DFT results

Q: What does PET-OMat-S (machine-learned potential) give for AlB5P6 [Cm, #8]?
A: The V/N is 13.1 Å³ per atom.

Q: What does DFT-r2SCAN give for Pb2HfZrO6 [I4mm] (+1% biaxial strain in the (110) plane)?
A: The V/N is 14.6 Å³ per atom.

Q: What does PBE+D3(BJ) give for Cl5La2Na2Sb [I4/mmm, #139] (under 8 GPa pressure)?
A: The V/N is 26.6 Å³ per atom.

Task: estimate the DFT-r2SCAN result for Al3AsNP [Imm2, #44].
Answer: V/N 17.1 Å³ per atom

Q: What does DFT-PBEsol give for HfO8Ti2Zr [P422, #89] (-4.5% strain applied along the [110] axis)?
A: The V/N is 10.2 Å³ per atom.

Task: estimate the DFT-PBEsol result for HfO6Sr2Zr [I4/m, #87] (biaxial ε_∥ = +1.5%, (110) plane).
Answer: V/N 13.9 Å³ per atom

Task: estimate the revPBE result for hexagonal CuS.
Answer: V/N 17.9 Å³ per atom
In the lab, it shows a volume of 17.04 Å³/atom (diffraction).

Task: estimate the PBE+U result for Cu3O8V3 [R-3m, #166].
Answer: V/N 10.9 Å³ per atom

Q: What does PET-OMAD-S (machine-learned potential) give for GeO3Pb [Cm, #8] (-2% strain applied along the [100] axis)?
A: The V/N is 15.0 Å³ per atom.
Experimentally, unstrained GeO3Pb (R-3) has a volume of 17.08 Å³/atom (293 K, diffraction).

Q: What does PET-OMAD-S (machine-learned potential) give for ClCsIK [R3m, #160]?
A: The V/N is 41.6 Å³ per atom.

Q: What does PET-MAD-S 1.6 (machine-learned potential) give for AgAl2CuNi2 [Amm2, #38] (biaxial ε_∥ = +1.2%, (001) plane)?
A: The V/N is 15.3 Å³ per atom.

Q: What does DFT-PBE give for In5P4Sb [Imm2]?
A: The V/N is 28.2 Å³ per atom.

Q: What does BLYP give for tetragonal perovskite BaO3Ti (biaxial ε_∥ = +2%, (110) plane) (remark: doubtful: it relaxed to a cell whose proportions differ from the given one's by over 8%)?
A: The V/N is 14.9 Å³ per atom.
As measured, unstrained BaO3Ti (P4mm) has a volume of 12.81 Å³/atom (298 K, diffraction).

Q: What does DFT-PBEsol give for Ca3PSb [Pmm2, #25]?
A: The V/N is 33.7 Å³ per atom.

Task: estimate the DFT-PBEsol result for PdRuGe [P63/mmc].
Answer: V/N 14.1 Å³ per atom

Task: estimate the DFT-PBE result for silver subfluoride (Ag2F) [P-3m1].
Answer: V/N 15.5 Å³ per atom
When it is measured, the volume is 14.56 Å³/atom (diffraction).

Task: estimate the MACE-MPA-0 (machine-learned potential) result for Ge2O8SiSn [Pmmm, #47].
Answer: V/N 10.0 Å³ per atom

Q: What does DFT-PBE give for HfP4W2Zr [Pmm2, #25] (biaxial ε_∥ = -2.25%, (010) plane)?
A: The V/N is 15.9 Å³ per atom.

Q: What does DFT (LDA) give for Pb2SSe2Sn2Te [P4/mmm, #123] (biaxial ε_∥ = +0.75%, (100) plane)?
A: The V/N is 27.3 Å³ per atom.

Q: What does DFT (LDA) give for CuF4Sb [Cmmm, #65] (under 6 GPa pressure)?
A: The V/N is 13.3 Å³ per atom.

Q: What does DFT-PBEsol give for Al3LuO6 [R3, #146]?
A: The V/N is 9.5 Å³ per atom.

Task: estimate the DFT-r2SCAN result for zinc blende CSn.
Answer: V/N 16.1 Å³ per atom

Task: estimate the PET-MAD-S 1.6 (machine-learned potential) result for hR6-CaSi2 (R-3m configuration 2 prior to optimization).
Answer: V/N 21.9 Å³ per atom
When CaSi2 (P-3m1) is measured, the volume is 22.25 Å³/atom (diffraction).

Task: estimate the PW91 result for AlBiO3 [R3m, #160] (+0.75% strain applied along the [11-20] axis).
Answer: V/N 11.5 Å³ per atom

Task: estimate the CHGNet 0.3.0 (machine-learned potential) result for Co2Ir [I4/mmm, #139] (under 10 GPa pressure).
Answer: V/N 11.5 Å³ per atom

Q: What does AM05 give for Mg2SeTe [R3m, #160]?
A: The V/N is 30.0 Å³ per atom.

Task: estimate the revPBE result for Cu2InO4Sc [P2/m, #10].
Answer: V/N 14.1 Å³ per atom

Task: estimate the DFT-PBEsol result for anatase O2Ti (biaxial ε_∥ = -3%, (110) plane).
Answer: V/N 11.0 Å³ per atom
Experiment gives unstrained O2Ti (I41/amd) a volume of 11.35 Å³/atom (298 K, diffraction).

Q: What does SevenNet-l3i5+D3(BJ) (machine-learned potential) give for SiZr2GeO8 [Pmm2]?
A: The V/N is 10.5 Å³ per atom.

Q: What does PET-OMat-S (machine-learned potential) give for AsGa3PSb [Imm2, #44]?
A: The V/N is 24.8 Å³ per atom.

Task: estimate the DFT-PBEsol result for Ge4PbSi4Sn3 [Cm, #8] (-1% strain applied along the [010] axis).
Answer: V/N 25.6 Å³ per atom

Q: What does PBE+D2 give for Al2InN4Sc [I-4m2, #119]?
A: The V/N is 10.4 Å³ per atom.